Computed values

MgMo2O4 in Fd-3m
functional: r²SCAN+U+rVV10
bulk modulus: 161 GPa

cotunnite-type CaH2 in Pnma
functional: diffusion Monte Carlo on cohesion (with LDA's fixed nodes, against r²SCAN)
correction by diffusion Monte Carlo to the cohesive energy: -0.07 eV per atom

CaHBr in P4/nmm
functional: r²SCAN+rVV10
density: 3.47 g/cm³
energy above competing phases: -42 meV/atom
cohesive energy: 3.56 eV/atom
measured: density = 3.38 g/cm³ (PbClF type, 298 K)

Ta4NiGa in P4/nbm, (221) slab, without spin polarization
functional: DFT-r2SCAN
surface energy: 2.81 J/m2

Ba3In2O6 in I4/mmm
functional: DD-r²SCANH with spin-orbit coupling
calculated band gap: 2.96 eV
measured: band gap = 2.8 eV (tetragonal, powder)

C6H12PN3 in R3m
functional: DFT-r2SCAN
volume: 8.6 Å³/atom
measured: volume = 8.23 Å³/atom (100 K, diffraction)

V4Mn3Os in Pmmm, (110) slab
functional: DFT-r2SCAN
surface energy: 2.65 J/m2

AlGeO3 in P-31m
functional: DFT-HSE06
calculated least direct gap: 5.04 eV
calculated band gap with spin-orbit coupling: 5.04 eV

LiCaCoF6 in P-31c, (2-1-14) surface, no spin
functional: DFT-r2SCAN
surface energy: 0.81 J/m2

MnCoP2 in Pmn21
functional: DFT-r2SCAN
net moment: 0.00 μB/atom

TaSiAs in P4/nmm
functional: the RPA on the bulk modulus (on r²SCAN's orbitals)
bulk modulus by the RPA: 172 GPa

MnCoGa in P3m1
functional: DFT-r2SCAN
remark: the magnetic order is undecided
net moment: 0.35 μB/atom